First-principles data

Sr3Fe2MoO9 [C2/m] by a search for hops corrected in HSE06 (with a learned potential, which alone relaxed some or all structures) -> Em(V_O) along the lowest-barrier path (HSE06) 1.05 eV
ScCu3Al2 [Cmmm] by r²SCAN -> theoretical density 5.44 g/cm^3, E_hull (compound itself excluded from the hull) 23 meV atom⁻¹, cohesive energy per atom 4.20 eV per atom, total density of states (TDOS) at EF 0.38 per eV per atom
(10-10)-oriented LiThCu4 surface [P63mc] by r²SCAN (remark: on (10−10), C next to Th, H to Cu) -> r²SCAN co-adsorption energy of adjacent CH4 fragments -0.29 eV
YIn7O12 [R3] by r²SCAN -> G 66 GPa, E-modulus 175 GPa
Ti2GeMo(PO4)6 [R3] by r2SCAN+U+rVV10 -> theoretical density 3.19 g/cm^3
zircon-type ScVO4 by r²SCAN -> average volume per atom 11.7 Å^3/atom [experiment: volume 11.79 Å³/atom (296 K, diffraction)]
TaW2B2 [P4/mbm], (301) surface by r²SCAN -> surface formation energy 3.01 J m-2
LiCoV4O8 [R-3m] by r²SCAN -> magnetization M 0.29 μB per atom
LiTi3CN3 [Pmmm] by r²SCAN -> magnetization M 0.00 μB per atom
Tm2O2Se [P-3m1] by r²SCAN -> bulk modulus B 129 GPa
Cu7Al2O10 [P-1] by r2SCAN+U+rVV10 -> formation energy -1.45 eV per atom
LiHf4Ta14Re16Bi4 [Amm2] by r²SCAN -> average volume per atom 18.4 Å^3/atom
Ta3Ru12Ga10Ge [Amm2] by r²SCAN -> magnetization M 0.00 μB per atom
Pt2PbSb [Pmmn] by GGA-PBEsol -> theoretical density 14.06 g/cm^3, total density of states (TDOS) at EF 0.46 per eV per atom
Zr3(CN2)N3 [Pmmm] by r²SCAN -> formation energy -1.29 eV per atom
NaLiBi2Se4 [R3m] by G0W0@r2SCAN (with r2SCAN's spin-orbit coupling added) -> smallest direct bandgap in single-shot GW (G₀W₀) with spin–orbit effects 1.12 eV, calculated minimum direct gap minus fundamental gap from G0W0 with spin-orbit coupling 0.44 eV
YFeGe2O7 [P21/c] by r2SCAN+U -> G 55 GPa, E-modulus 145 GPa
Ti13Sn8N7 [R-3m] by r²SCAN -> bulk modulus B 121 GPa
AlP [P-3m1] by r2SCAN+rVV10 -> formation energy -0.50 eV per atom [experiment: AlP (F-43m): formation enthalpy -166.5 kJ/mol (single crystal, 298 K)]
ordered Ga0.5Al1.5O3 [R3] by HSE (remark: or more) -> HSE06 minimum direct CB1–CB2 splitting near the CBM 3 eV
Ta18Nb8HgBi4 [P4/mmm] by r²SCAN -> G 25 GPa, E-modulus 65 GPa
Hf6Pd2CuAl3 [R-3m] by r²SCAN -> bulk modulus B 136 GPa
Ba2ThZrO6 [P21/c], neutral vacancy on the oxygen sublattice (V_O), oxygen-rich environment by HSE -> ΔEf 6.64 eV
Mg5Ta4O15 [P1] by r²SCAN -> formation energy -3.04 eV per atom
BaSc2O [P-4m2] by r²SCAN -> average volume per atom 29.5 Å^3/atom
Mg3FeO4 [Pm-3m] by r2SCAN+U -> theoretical density 4.19 g/cm^3, E_hull (compound itself excluded from the hull) 19 meV atom⁻¹
Mg2HfSn2Se8 [P212121], interstitial copper (Cu_i) by r2SCAN+rVV10 -> lattice volume expansion due to a single copper interstitial 7.5 Å^3, ΔM_tot of the cell on adding one Cu atom 0.00 μB
MgCoAlO4 [P4122] by HSE -> calculated VBM–CBM gap 4.69 eV
MgSiTe3 [P-1] by r2SCAN+rVV10 -> magnetization M 0.00 μB per atom
AgInZrS4 [P4122] by r2SCAN+rVV10 -> magnetization M 0.00 μB per atom
Re2PtC [P63/mmc] by r²SCAN -> average volume per atom 12.5 Å^3/atom
Pt2Br3F5 [P21] by HSE -> calculated minimum direct band gap 2.38 eV, calculated energy gap including spin-orbit interaction 2.33 eV